Computed values

cuprite Cu₂O by r2SCAN => average volume per atom 12.8 Å3/atom [expt.: volume 12.97 Å³/atom (diffraction)]
cubic Lu4 N4 Pt3 (space group #215) by r2SCAN+rVV10 => average volume per atom 15.4 Å3/atom
monoclinic Cl5 Ga1 Hg2(010) surface (space group #13) by r2SCAN+rVV10 => E_vac − E_VBM 7.67 eV
NaAg3Sc4S8 (space group R-3m), carriers: holes, per-atom: 0.05 by r2SCAN => r2SCAN-calculated critical temperature for superconductivity at a hole doping level of 0.05 per atom 2.9 K, superconducting critical temperature Tc at a hole doping of 0.05 per atom (anisotropic theory, r2SCAN) 2.9 K, e-ph coupling parameter for 0.05 doped holes per atom using the r²SCAN functional 0.69, Allen–Dynes log-average phonon frequency (0.05 holes/atom, r2SCAN) 8.8 meV
monoclinic Ac3 Co2 Nb1 O9 (space group #14) by r2SCAN+U => density ρ 8.55 g/cm3, energy above the convex hull of competing phases -30 meV atom⁻¹
rhombohedral Se1 Te2 (space group #160) by HSE06+D3 => magnetic moment per atom 0.00 μB/atom
hexagonal As1 Ga1 Ge1 Se1 (space group #186) by r2SCAN+rVV10 => magnetic moment per atom 0.00 μB/atom
Ba3Lu2YInO9 (space group R3) by r2SCAN => incompressibility 118 GPa